Computed values

Calculations on Ge5 Si1 Sn4 (Imm2) ((010) in-plane biaxial strain of -1%) with PBEsol yield a lowest optical phonon at the zone centre (negative if imaginary) of 34.20 cm⁻¹.
With HSE06, we obtain for Ag3 Al2 Ga1 Li3 Sc3 (Imm2) an energy of mixing from LiScAgAl and LiScAgGa in the F-43m structure of 0.128 meV/atom.
Calculations on Ga2 Ru1 (Fddd) (pressurized to 4.5 GPa) with PET-OMat-S (machine-learned potential) yield a lowest optical phonon at the zone centre (negative if imaginary) of 78.60 cm⁻¹.
Calculations on Ag2 In2 Se5 Te1 Zn2 (P1) with r2SCAN yield a mean distance from Se to its 4 nearest neighbours of 2.587 Å.
With r2SCAN, we obtain for La1 Nb1 O6 Pb2 (I4/m) a computed smallest direct gap of 2.300 eV.
With r2SCAN, we obtain for Ca4 Se1 Te3 (Cmmm) (-3% [010] uniaxial strain) a volume of 30.2 Å³/atom.
With rev-vdW-DF2, we obtain for ilmenite-type MgGeO3 (R-3) (-1.5% biaxial strain in the (10-10) plane) a computed band gap of 4.32 eV. Measurements on unstrained MgGeO3 (Pbca) find an optical gap of 5.68 eV (polycrystal, 295 K, diffuse reflectance).
Calculations on Li2CdSnSe2Te2 (C2) with PET-OMat-S (machine-learned potential) yield a formation energy of -0.69 eV/atom.